Calculations on a (11-20)-oriented Al3GaP2As2 surface in No. 156 (5.9 Å thick) with HSE yield a computed band gap of 1.74 eV. With r²SCAN, we obtain for barium ruthenate in No. 74 a computed band gap of 0.00 eV. With HSE, we obtain for the (0001) surface of AgCu8 in R-3 (6.3 Å film) a computed band gap of 0.00 eV. Calculations on a (11-20)-oriented TaTlF6 surface in No. 166 (11.6 Å thick) with MS1 yield a computed band gap of 5.22 eV. With HSE, we obtain for a (100)-oriented BiNbZr3 surface in No. 12 (10.9 Å thick) a computed band gap of 0.00 eV. Calculations on HgZn4STe4 in F222 with LDA yield a computed band gap of 0.60 eV. Calculations on Ag8Sb in I4/mmm with HSE yield a computed band gap of 0.00 eV. With GGA-PBEsol, we obtain for a (11-20)-oriented Ce2O2S surface in No. 164 (3.9 Å thick) a computed band gap of 0.00 eV. Calculations on a free-standing 2D crystal of mercuric bromide in No. 164 (thickness of 3 layers) with r²SCAN+D3(BJ) yield a computed band gap of 2.16 eV. Experimentally, bulk HgBr2 (Cmc21) has a band gap of 3.6 eV (diffuse reflectance). Calculations on the (010) surface of Bi2Te2Se in P21/m (6.5 Å film) with GGA-PBEsol (remark: doubtful: the cell's symmetry or starting geometry may have kept it from a lower structure) yield a computed band gap of 0.36 eV. In the lab, bulk Bi2Te2Se (R-3m) shows a band gap of 0.3 eV. With GGA-PBEsol, we obtain for GaHg2AgS2Se2 in No. 8 a computed band gap of 0.00 eV. With HSE, we obtain for a (11-20)-oriented BeLiAs surface in No. 186 (9.6 Å thick) a computed band gap of 1.28 eV. With rev-vdW-DF2, we obtain for In3Se4 in No. 12 a computed band gap of 0.00 eV. As measured, In3Se4 (phase not stated) has an optical gap of 0.55 eV (approximate, self-doped n-type). With HSE, we obtain for potassium permanganate in No. 62 a computed band gap of 3.54 eV. Calculations on a (100)-oriented Cu3Ba2O5 surface in No. 65 (4.0 Å thick) with HSE yield a computed band gap of 0.00 eV. With HSE, we obtain for the (100) surface of BeZnSn2As4 in I-4 (8.6 Å film) a computed band gap of 1.19 eV. With SOGGA, we obtain for a (010)-oriented Al5PAsSb3 surface in No. 44 (8.4 Å thick) a computed band gap of 0.55 eV. Calculations on a thin (001)-oriented layer of Ga2Sc3N5 (approx. thickness: 8 Å, orientation: {110} (parent cubic basis), substitution: P for outermost N) with HISS+SOC yield a computed band gap of 0.00 eV. With HISS, we obtain for a (11-20)-oriented Co2VSi3 surface in No. 160 (3.7 Å thick) a computed band gap of 0.00 eV. Calculations on a (110)-oriented BiAgSr2 surface in No. 225 (11.2 Å thick) with HSE12s yield a computed band gap of 0.17 eV. With HSE, we obtain for a (010)-oriented Al5NiPtBa surface in No. 44 (14.4 Å thick) a computed band gap of 0.00 eV. With r²SCAN, we obtain for a (11-20)-oriented AgNiF2 surface in No. 166 (7.3 Å thick) a computed band gap of 0.00 eV. With HSE06+D3, we obtain for a free-standing 2D crystal of MoMgF6 in No. 12 (1 ML) a computed band gap of 2.28 eV. With HSE, we obtain for TaTi3C2N2 in No. 166 a computed band gap of 0.00 eV. Calculations on Ca2BiF in P4/nmm with r²SCAN+D3(BJ)-ATM+SOC yield a computed band gap of 0.52 eV. Calculations on a (001)-oriented thallium manganese chloride surface in No. 62 (14.4 Å thick) with HSE yield a computed band gap of 3.62 eV. With HSE, we obtain for a (110)-oriented La2OSe2 surface in No. 36 (12.0 Å thick) a computed band gap of 2.27 eV. Calculations on Sn2Ag4Ba2SeS5Te2 in No. 1 with HSE yield a computed band gap of 1.30 eV. Calculations on GaAlIn2NAs3 in No. 39 with HSE yield a computed band gap of 0.00 eV. With HISS, we obtain for a (110)-oriented Nb3Ti4 surface in No. 139 (9.2 Å thick) a computed band gap of 0.00 eV. Calculations on the (100) surface of Ag4Cu3 in I4mm (4.2 Å film) with HISS yield a computed band gap of 0.00 eV. With HISS, we obtain for a (101)-oriented Sn3Y4La2O2 surface in No. 139 (13.7 Å thick) a computed band gap of 0.00 eV.